| Compound | Space group | System | Functional | Remark | Result | lab value |
|---|---|---|---|---|---|---|
| MoSSe | R3m, #160 | point defect Br_{S}, under -3% of biaxial strain in the (0001) plane (on the ordered crystal's own axes), 1 in 12 | GGA-PBEsol | - | computed maximum bandgap in the neighbourhood of the Fermi energy 0.750 eV; computed E_LUMO − E_HOMO 0.000 eV | MoSSe (P3m1): optical gap 1.78 eV (film, 1 layer, 0 K, photoluminescence of the neutral exciton) |
| 2H-chromium diselenide | - | point defect B_{i}^{0}, under +1% of biaxial strain in the (0001) plane, 24-atom cell | HSE | doubtful: the cells may be in different spin or electronic states, so their differences needn't come from the stated change | computed maximum bandgap in the neighbourhood of the Fermi energy 0.323 eV; computed E_LUMO − E_HOMO 0.323 eV; highest spin moment of any atom 2.682 Bohr magnetons | CrSe2 (1H (trigonal prismatic) monolayer, P63/mmc): band gap 0.75 eV (monolayer, film, nanostructure, scanning tunneling spectroscopy) |
| barium zirconate | P4/mmm, #123 | point defect Cl_{O} (site 1 of 2), under +1.5% of biaxial strain in the (001) plane, 5.56% Cl | GGA-PBE | - | computed maximum bandgap in the neighbourhood of the Fermi energy 2.932 eV; computed E_LUMO − E_HOMO 0.000 eV | undoped BaZrO3 (cubic perovskite, Pm-3m): band gap 5.3 eV |
| lanthanum disilicate | P21/m, #11 | point defect Bi_{Si} (site 2 of 2), 12.5% Bi | GGA-PBEsol | - | computed maximum bandgap in the neighbourhood of the Fermi energy 2.889 eV; computed E_LUMO − E_HOMO 0.595 eV | - |
| lithium hexafluoroarsenate | R-3, #148 | - | HSE06@PBE | - | computed maximum bandgap in the neighbourhood of the Fermi energy 7.648 eV; computed E_LUMO − E_HOMO 7.648 eV | - |
| ordered Cd0.5Zn0.5S | R3m, #160 | - | GGA-PBEsol | - | computed maximum bandgap in the neighbourhood of the Fermi energy 1.238 eV; computed E_LUMO − E_HOMO 1.238 eV | - |
| FH2La | P6/mmm, #191 | point defect V_{F}^{0}, 32-atom cell | HSE03 | - | computed maximum bandgap in the neighbourhood of the Fermi energy 1.650 eV; computed E_LUMO − E_HOMO 0.933 eV; net μ_spin per cell 1 Bohr magnetons; highest spin moment of any atom 0.040 Bohr magnetons | - |
| HfZr3O8 | I-42m | - | HSE06@PBE | - | computed maximum bandgap in the neighbourhood of the Fermi energy 6.164 eV; computed E_LUMO − E_HOMO 6.164 eV | - |
| chalcopyrite LiInS2 | I-42d | - | HSE06@PBE | - | computed maximum bandgap in the neighbourhood of the Fermi energy 3.181 eV; computed E_LUMO − E_HOMO 3.181 eV | LiInS2 (Pna21): band gap 3.57 eV (298 K) |
| ordered AlP0.5As0.5 | Cm, #8 | - | GGA-PBEsol | - | computed maximum bandgap in the neighbourhood of the Fermi energy 1.302 eV; computed E_LUMO − E_HOMO 1.302 eV | - |
| beta-GaSe | P63/mmc | under -0.8% of biaxial strain in the (0001) plane | optB88-vdW | - | computed maximum bandgap in the neighbourhood of the Fermi energy 1.050 eV; computed E_LUMO − E_HOMO 1.050 eV | unstrained GaSe (P63/mmc): band gap 2.0 eV |
| high-temperature clinoenstatite (MgSiO3) | C2/c | N substituting for O (3-fold site), 4.17% N | HSE06@PBE | doubtful | computed maximum bandgap in the neighbourhood of the Fermi energy 3.131 eV | undoped MgSiO3 (enstatite, Pbca): band gap 8.8 eV (300 K, normal-incidence specular reflectance) |
| anti-CdCl2-type cesium oxide | R-3m, #166 | point defect F_{O}, under +2% of biaxial strain in the (0001) plane, 25% F | LDA | doubtful: it relaxed to a cell whose proportions differ from the given one's by over 8% | computed maximum bandgap in the neighbourhood of the Fermi energy 0.540 eV; computed E_LUMO − E_HOMO 0.000 eV | Cs2O (R-3m): band gap 2.0 eV (n-type) |
| tungsten dinitride | Fd-3m, #227 | point defect O_{N}, 1 in 16 | HSE | doubtful: the step to a band edge, which was taken from another method's bands, may not hold here | computed maximum bandgap in the neighbourhood of the Fermi energy 0.712 eV; computed E_LUMO − E_HOMO 0.000 eV | - |
| Bi2Sb2Se3Te3 | - | neutral Te-on-Se antisite (next to 1 Bi and 2 Sb) in a sheet, 20-atom cell | HSE06@PBE | - | computed maximum bandgap in the neighbourhood of the Fermi energy 1.142 eV; computed E_LUMO − E_HOMO 1.142 eV | - |
| vacancy-ordered double perovskite cesium hexachlorotitanate | - | - | PBE0 | - | computed maximum bandgap in the neighbourhood of the Fermi energy 4.431 eV; computed E_LUMO − E_HOMO 4.431 eV | Cs2TiCl6 (Fm-3m): optical gap 2.54 eV (film, optical absorption onset) |
| ordered Mg0.5Zn0.5O | P-4m2, #115 | point defect Mg_{Zn}^{0}, 32-atom cell | PBE0@PBE | - | computed maximum bandgap in the neighbourhood of the Fermi energy 4.644 eV; computed E_LUMO − E_HOMO 4.644 eV | Mg0.5Zn0.5O (alloy): band gap 4.5 eV (film) |
| As3BGa2 | P3m1, #156 | point defect B_{i}^{0}, 24-atom cell | PBE0 | - | computed maximum bandgap in the neighbourhood of the Fermi energy 0.842 eV; computed E_LUMO − E_HOMO 0.000 eV | - |
| N8Sn3Ti3 | P-6, #174 | - | HSEsol | - | computed maximum bandgap in the neighbourhood of the Fermi energy 2.668 eV; computed E_LUMO − E_HOMO 2.668 eV | - |
| ordered GaAs0.25P0.75 | P-43m, #215 | - | AM05 | - | computed maximum bandgap in the neighbourhood of the Fermi energy 1.240 eV; computed E_LUMO − E_HOMO 1.240 eV | GaAs0.25P0.75 (alloy, F-43m): band gap 2.12 eV (300 K, indirect, single-crystal epitaxial film, optical measurement) |
| cuprous oxide | R-3m, #166 | point defect V_{O}^{0}, 24-atom cell | HSE | - | computed maximum bandgap in the neighbourhood of the Fermi energy 2.700 eV; computed E_LUMO − E_HOMO 2.700 eV | undoped Cu2O (cubic): band gap 2.17 eV (0 K, direct) |
| ordered Sc0.5Al0.5N | C2/m, #12 | under +1% of biaxial strain in the (001) plane ({311} on the underlying cubic axes) | HSE | - | computed maximum bandgap in the neighbourhood of the Fermi energy 1.869 eV; computed E_LUMO − E_HOMO 1.869 eV | - |
| antimonselite (antimony selenide) | - | point defect V_{Se}^{0} (2-fold site), 40-atom cell | PBE+D3 | - | computed maximum bandgap in the neighbourhood of the Fermi energy 0.368 eV; computed E_LUMO − E_HOMO 0.368 eV | undoped Sb2Se3 (Pnma): band gap 1.15 eV |
| rock-salt cadmium sulfide | Fm-3m, #225 | point defect S_{i}^{0}, 32-atom cell | r2SCAN+D3(BJ) | - | computed maximum bandgap in the neighbourhood of the Fermi energy 0.658 eV; computed E_LUMO − E_HOMO 0.658 eV | undoped CdS (wurtzite, P63mc): band gap 2.45 eV |